Computed values

Formula & Symmetry & Case & Theory & Remark & Result & observed \\
\hline
MnCo3 & Pm-3m & on the lattice of IrCo3 & DFT-PBE & - & lowest optical phonon at the zone centre (negative if imaginary) 154.8 cm⁻¹ & - \\
hexagonal nickel(II) sulfide & - & +2.4% biaxial strain in the (11-20) plane & DFT-PBEsol & - & density of states within about 0.2 eV of the Fermi level 0.604 states/eV per atom; energy relative to the unstrained cell 6.413 meV/atom; mean in-plane stress, positive in tension 3.484 GPa & - \\
CuPt-ordered In0.5Ga0.5As & - & -1.5% biaxial strain in the (0001) plane & DFT-PBEsol & - & lattice constant a 4.097 Å; lattice constant c 20.61 Å; density 5.558 g/cm³; mean distance to the nearest neighbour 2.493 Å; shortest distance from As to its first shell of neighbours 2.455 Å; longest distance from As to its first shell of neighbours 2.626 Å & - \\
GeSb2Se4 & I-4m2 & - & DFT (LDA) & - & lowest optical phonon at the zone centre (negative if imaginary) -117.2 cm⁻¹ & - \\
HfO2 & Pca21 & -1.5% biaxial strain in the (001) plane & DFT-PBE & - & hole mass (harmonic mean over directions) 2.012 m_e; energy relative to the unstrained cell 7.715 meV/atom; mean in-plane stress, positive in tension -7.165 GPa & - \\
15R-silicon carbide & - & +0.5% biaxial strain in the (0001) plane & DFT-r2SCAN & - & volume 10.4 Å³ per atom & unstrained SiC (P3m1): volume 10.35 Å³/atom (diffraction) \\
ordered AgTa0.5Nb0.5O3 & R-3 & - & DFT-PBEsol & - & calculated smallest direct gap 1.523 eV & - \\
Mn2MgB2 & Cmmm & - & SevenNet-l3i5 (machine-learned potential) & - & shear modulus (Hill average) 82.95 GPa; Young's modulus (Hill average) 203.6 GPa; Poisson's ratio (Hill average) 0.227; longitudinal speed of sound in a polycrystal 6.752 km/s; transverse speed of sound in a polycrystal 4.013 km/s; elastic Debye temperature 613.1 K & - \\
delta-AuSn & P63/mmc & -2% uniaxial strain along [11-20] & DFT-PBEsol & - & density of states within about 0.2 eV of the Fermi level 0.322 states/eV per atom; mean Fermi velocity 11.36 10⁵ m/s; uniaxial stress, positive in tension -0.570 GPa & - \\
Zr2N2S & P63/mmc & +0.75% shear strain between [1-100] and [11-20] & DFT (LDA) & - & static permittivity 21.8 & - \\
Ge3S5Se & P3m1 & on the lattice of Sn3S5Se & DFT-PBE & - & calculated smallest direct gap 0.231 eV & - \\
α-ferric phosphate & - & - & DFT-PBE & not the ground state & lattice constant a 5.204 Å; lattice constant c 11.51 Å; density 2.784 g/cm³; mean distance to the nearest neighbour 1.603 Å & a = 5.027, c = 11.234 Å (293 K, diffraction), density 3.05 g/cm³ (α, trigonal, 298 K, average of several determinations, X-ray crystal structure) \\
layered LiCoO2 & R-3m & - & DFT-PBE & without LO-TO splitting & top optical phonon 569 cm⁻¹ & highest zone-centre phonon 595 cm⁻¹ (rhombohedral layered, Raman spectroscopy) \\
ordered Sn0.5Si0.5C & P-4m2 & on the lattice of GeSiC2 & DFT-PBEsol & without LO-TO splitting & top optical phonon 863 cm⁻¹ & - \\
ordered Mg0.75Zn0.25O & Cmmm & - & HSEsol & - & calculated smallest direct gap 5.207 eV & - \\
Ti3Mn & Cmmm & - & DFT-PBE & - & lattice constant a 3.051 Å; lattice constant b 4.677 Å; lattice constant c 8.593 Å; density 5.377 g/cm³; mean distance to the nearest neighbour 2.498 Å & - \\
ordered Ga0.4Al0.6As & I-4m2 & +0.8% biaxial strain in the (001) plane & DFT-PBE & without LO-TO splitting & top optical phonon 370 cm⁻¹ & - \\
magnesium oxide & - & - & DFT-PBEsol & - & bulk modulus 158 GPa & bulk modulus 163 GPa (periclase, adiabatic) \\
GaI3O9 & P63 & - & DFT-r2SCAN & - & static permittivity 8.1 & - \\
C-type yttria & - & - & DFT (LDA) & doubtful: it includes the strain energy of another functional's geometry & energy of formation -3.98 eV per atom & formation enthalpy -1908.5 kJ/mol \\
FePtNi & P3m1 & -1% biaxial strain in the (0001) plane & PW91 & - & density of states within about 0.2 eV of the Fermi level 0.893 states/eV per atom; mean Fermi velocity 3.908 10⁵ m/s; spin polarisation near the Fermi level -58.49 %; largest spin moment on one atom 2.780 μB; energy relative to the unstrained cell 3.629 meV/atom; mean in-plane stress, positive in tension -4.357 GPa & - \\
TaReS2Te2 & Imm2 & - & SevenNet-0 (machine-learned potential) & doubtful: it relaxed to a cell whose proportions differ from the given one's by over 8% & volume 23.5 Å³ per atom & - \\
ZrTa2C3 & P-3m1 & +3.6% biaxial strain in the (0001) plane & LAK & - & density of states within about 0.4 eV of the Fermi level 0.259 states/eV per atom & - \\
NaGdO2 & I41/amd & - & HSEsol & - & calculated band gap 4.91 eV & - \\